DFT results

Re1 Te4 V1 (P-6m2) (at 0.5 GPa) was studied in rVV10, where its unit-cell edge length a equals 3.670 Å, its lattice parameter c equals 13.54 Å, its density ρ equals 7.859 g/cc and its mean nearest-neighbor separation equals 2.735 Å.
Within GGA-PBEsol, rutile-type SiO2 (-3% uniaxial strain along [100]) (remark: without LO-TO splitting) is found to have a maximum zone-center phonon frequency (no LO-TO splitting) of 942 1/cm. As measured, unstrained SiO2 (P42/mnm) has a highest zone-centre phonon of 966.2 cm⁻¹ (Raman).
Within r²SCAN, a nanosheet of Bi3 Sb1 Te6 is found to have an EA of 4.26 eV.
Au1 Cu3 In4 (P2/m) was studied in GGA-PBEsol, where its heat of formation equals -0.05 eV/atom.
Nb1 Sn1 Te4 (P3m1) (+1.5% biaxial strain in the (0001) plane, other dimensions held) was studied in revPBE, where its density of states N(E) averaged over approximately EF ± 0.2 eV equals 0.805 states/eV per atom.
Within MACE-MPA-0+D3(BJ) (machine-learned potential), WMo3S8 (Imm2) is found to have a cell volume per atom of 17.9 Å^3/atom.
N4 Ta1 Ti2 Zr1 (C2/m) was studied in r2SCAN+D3(BJ), where its density of states N(E) averaged over approximately EF ± 0.2 eV equals 0.401 states/eV per atom.
Within r²SCAN, a sheet of HfZrN2Br2 is found to have an IP of 6.48 eV.
LiFeAs (P4/nmm) was studied in AM05, where its density of states N(E) averaged over approximately EF ± 0.2 eV equals 0.807 states/eV per atom, its spin polarization near the Fermi level equals -34.92 % and its largest local spin magnetic moment μ_spin equals 1.206 μB.
Bi4 Ge1 Sn1 Te8 (C2/m) (-2.25% biaxial strain in the (001) plane) was studied in GFN1-xTB (tight binding) (remark: doubtful: it relaxed to a cell whose proportions differ from the given one's by over 8%), where its E(ε) − E(0) equals 4.022 meV atom⁻¹ and its half-trace of the in-plane stress tensor (compression negative) equals -1.133 GPa.
S3 Sn2 Te1 (P3m1) (-1.2% biaxial strain in the (0001) plane) was studied in PBE+D3(BJ), where its cell volume per atom equals 24.2 Å^3/atom.
Ag3 Nb1 S2 Te2 (Cmm2) was studied in GGA-PBEsol, where its heat of formation equals -0.19 eV/atom.